Calculated properties

When ordered KO<sub>3</sub>I<sub>0.5</sub>Br<sub>0.5</sub> (R3m, rhombohedral) is calculated with SevenNet-0 (machine-learned potential), the elastic stiffness coefficient c<sub>44</sub> is 7.62 GPa, the maximum zone-centre phonon frequency ω<sub>max</sub> of the modelled cell is 784.3 1/cm, the ν<sub>H</sub> is 0.294, the longitudinal sound speed in the polycrystalline material is 2.997 km s⁻¹, the speed of sound (shear waves, polycrystal) is 1.618 km s⁻¹ and the Debye temperature from elastic wave velocities is 201.9 K.
We ran PBEsol on delafossite PdCoO<sub>2</sub> (11-20) (R-3m, rhombohedral) (7.0-Å-thick slab) and found that its specific surface energy is 1.70 J/m².
We ran GAM on PdAgZnIn (F-43m, cubic) and found that its D(E) averaged from about 0.2 eV below to about 0.2 eV above E<sub>F</sub> is 0.296 states/eV per atom and its avg. Fermi velocity v<sub>F</sub> is 12.05 10⁵ m/s.
We ran HSE06 on Cu<sub>8</sub>Se (100) (I4/mmm, tetragonal) (11.7-Å-thick slab) (remark: doubtful: the cells may differ in a second way, such as a distortion that only some of them made, so their differences needn't come from the stated change) and found that its work function φ is 4.96 eV.
When B<sub>5</sub>N<sub>4</sub>P (100) (I-4, tetragonal) (6.0-Å-thick slab) is calculated with LDA, the ionization potential is 5.49 eV.
When ordered CdS<sub>0.4</sub>Te<sub>0.6</sub> (Imm2, orthorhombic) is calculated with LDA (remark: doubtful: it includes the strain energy of another functional's geometry), the formation enthalpy is -0.45 eV per atom.
We ran r2SCAN on a neutral silicon vacancy (VSi) in Ti<sub>3</sub>Cr<sub>2</sub>Si<sub>3</sub> (P6<sub>3</sub>/mcm, hexagonal) (32-atom cell, μ<sub>i</sub> = μ<sub>i</sub>(pure element)) and found that its E<sub>f</sub> is 3.52 eV.
We ran r2SCAN-L on hexagonal C40 titanium disilicide (11-20) (8.6-Å-thick slab) and found that its D(E) averaged from about 0.2 eV below to about 0.2 eV above E<sub>F</sub> is 0.535 states/eV per atom.
When Ru<sub>4</sub>NiSi<sub>5</sub> (100) (C2/m, monoclinic) (17.6-Å-thick slab) is calculated with TM (remark: doubtful: it includes the strain energy of another functional's geometry), the specific surface energy is 2.24 J/m².
When a neutral nitrogen vacancy (VN) in Zr<sub>2</sub>GaN (R3m, rhombohedral) (28-atom supercell) is calculated with HSE06, the D(E) averaged from about 0.4 eV below to about 0.4 eV above E<sub>F</sub> is 0.420 states/eV per atom.
We ran LDA on Co (Fm-3m) and found that its D(E) averaged from about 0.4 eV below to about 0.4 eV above E<sub>F</sub> is 1.273 states/eV per atom, its spin polarization around the Fermi energy is -56.05 % and its maximum spin magnetic moment on a single atom is 1.621 μ_B. In experiments on Co (cubic close-packed (fcc), nanocrystalline, Fm-3m), the ordered moment is 1.8 μB (film, 21.6 nm, for Co, 300 K, SQUID magnetometry).
We ran SOGGA on YCoGe<sub>2</sub> (001) (Cmcm, orthorhombic) (4.1-Å-thick slab) (remark: doubtful: it includes the strain energy of another functional's geometry) and found that its specific surface energy is 1.46 J/m².
When potassium trifluorostannate(II) (R-3, rhombohedral) is calculated with PBEsol, the hole effective mass (harmonic mean over directions) is 2.467 m₀, the shear modulus (VRH average) is 7.86 GPa, the polycrystalline Young's modulus (Hill) is 20.57 GPa, the elastic stiffness coefficient c<sub>11</sub> is 34.75 GPa and the elastic stiffness coefficient c<sub>12</sub> is 19.91 GPa.
When a neutral gallium vacancy (VGa) (site 4 of 5) in In<sub>2</sub>Ga<sub>5</sub>P<sub>4</sub>As<sub>3</sub> (Cm, monoclinic) (28-atom cell, μ<sub>i</sub> = μ<sub>i</sub>(pure element)) is calculated with vdW-DF3-opt1 (remark: doubtful: it includes the strain energy of another functional's geometry), the E<sub>f</sub> is 3.67 eV.
We ran r2SCAN on a substitutional tellurium impurity at the arsenic site (TeAs) (next to 2 Hf, 4 Pd and 1 Ti) in Hf<sub>2</sub>TiPd<sub>4</sub>As<sub>4</sub> (Pm, monoclinic) (1 out of 16) and found that its substitutional energy is 0.44 eV.
When the (010) surface of Ca7Pd2Au2 (Imm2) (7.6 Å film) is calculated with HSE06, the D(E) averaged from about 0.2 eV below to about 0.2 eV above E<sub>F</sub> is 0.609 states/eV per atom.
When a neutral scandium-on-zirconium antisite (ScZr) in ScZrSi (P4/nmm, tetragonal) (24-atom cell, μ<sub>i</sub> = μ<sub>i</sub>(pure element)) is calculated with vdW-DF3-opt1, the E<sub>f</sub> is 0.01 eV.
We ran LDA on a substitutional gold impurity at the silicon site (AuSi) in SiN<sub>2</sub> (Pa-3, cubic) (1 out of 8) and found that its net spin magnetisation per cell is 1 μ_B and its maximum spin magnetic moment on a single atom is 0.350 μ_B.
We ran optPBE-vdW on a sheet of ScBr2I (C2/m) (2 layers) and found that its electron affinity χ is 4.33 eV.
When BaCuAs (001) (P2<sub>1</sub>3, cubic) (6.6-Å-thick slab) is calculated with HSE06, the calculated lowest direct band-gap energy E<sub>dir</sub> is 1.726 eV.
When LaPdHg (10-10) (P-62m, hexagonal) (13.4-Å-thick slab) is calculated with HSE06, the D(E) averaged from about 0.2 eV below to about 0.2 eV above E<sub>F</sub> is 0.633 states/eV per atom.
We ran rVV10 on a substitutional lanthanum impurity at the strontium site (LaSr) in SrPdAg<sub>4</sub> (F-43m, cubic) (1 out of 4) (remark: doubtful: it includes the strain energy of another functional's geometry) and found that its substitutional energy is -0.54 eV.
We ran BEEF-vdW on BaSrMg<sub>5</sub>Ag<sub>5</sub> (Pmmm, orthorhombic) and found that its cell volume per atom is 25.2 A^3/atom.
We ran HISS on MgSnCoF<sub>6</sub> (11-20) (P312, trigonal) (10.6-Å-thick slab) (remark: doubtful: it includes the strain energy of another functional's geometry) and found that its specific surface energy is 0.34 J/m².